- AuSbSe₂ (R3̄m): r2SCAN+rVV10 calculated volume deformation potential of the minimum direct band gap 1.73 eV, bulk modulus of elasticity 33.6 GPa
- zinc monoantimonide (P2₁/c): r2SCAN+rVV10 calculated volume deformation potential of the minimum direct band gap -5.69 eV, bulk modulus of elasticity 49.8 GPa; vs measured: ZnSb (Pbca): bulk modulus = 54.75 GPa (single crystal, 300 K, Hill average of ultrasonic elastic constants)
- CoC6N6H3 (P-31m): DFT-r2SCAN calculated volume deformation potential of the minimum direct band gap -3.14 eV, bulk modulus of elasticity 39.5 GPa
- cadmium carbodiimide (R3̄m): DFT-r2SCAN calculated volume deformation potential of the minimum direct band gap -3.36 eV, bulk modulus of elasticity 91.0 GPa
- Mg₃MnS₄ (magnesium manganese sulfide) (P2/c): DFT-r2SCAN calculated volume deformation potential of the minimum direct band gap 2.79 eV, logarithmic volume derivative of the magnetic moment 0.10, bulk modulus of elasticity 80.8 GPa
- lead(II) selenide (Cm): r2SCAN+rVV10 calculated volume deformation potential of the minimum direct band gap 3.07 eV, bulk modulus of elasticity 30.4 GPa; vs measured: PbSe (cubic, Fm-3m): bulk modulus = 54 GPa (from single-crystal elastic constants)
- CaLa₂NbO₆ (calcium lanthanum niobium oxide) (R3̄): DFT-r2SCAN calculated volume deformation potential of the minimum direct band gap -0.92 eV, logarithmic volume derivative of the magnetic moment 0.08, bulk modulus of elasticity 114 GPa
- Ag₆PdF₈ (silver palladium fluoride) (P3̄1m): DFT-r2SCAN calculated volume deformation potential of the minimum direct band gap 1.47 eV, logarithmic volume derivative of the magnetic moment 0.09, bulk modulus of elasticity 53.5 GPa
- β-HfMo2O8 (C2/c): DFT-r2SCAN calculated volume deformation potential of the minimum direct band gap -1.26 eV, bulk modulus of elasticity 98.3 GPa
- GdBiO₄ (gadolinium bismuth oxide) (P2₁/c): DFT-r2SCAN calculated volume deformation potential of the minimum direct band gap -1.67 eV, logarithmic volume derivative of the magnetic moment 0.02, bulk modulus of elasticity 125 GPa
- lead hexacyanoferrate(II) (P3̄): r2SCAN+rVV10 calculated volume deformation potential of the minimum direct band gap -0.20 eV, bulk modulus of elasticity 20.5 GPa
- aluminium arsenite (R3̄): r2SCAN+rVV10 calculated volume deformation potential of the minimum direct band gap 2.37 eV, bulk modulus of elasticity 28.7 GPa
- RbNaHfF₆ (rubidium sodium hafnium fluoride) (P3̄1c): DFT-r2SCAN calculated volume deformation potential of the minimum direct band gap -1.95 eV, bulk modulus of elasticity 20.7 GPa
- bismuth fluoride (Pnma): DFT-r2SCAN calculated volume deformation potential of the minimum direct band gap -5.70 eV, bulk modulus of elasticity 39.9 GPa
- Mn₁₃Al₄Sb₂Si₂O₂₈ (C2/m): r2SCAN+U calculated volume deformation potential of the minimum direct band gap -0.61 eV, logarithmic volume derivative of the magnetic moment 0.10, bulk modulus of elasticity 140 GPa
- La₂MgO₂Se₂ (P4̄m2): DFT-r2SCAN calculated volume deformation potential of the minimum direct band gap -0.54 eV, bulk modulus of elasticity 67.4 GPa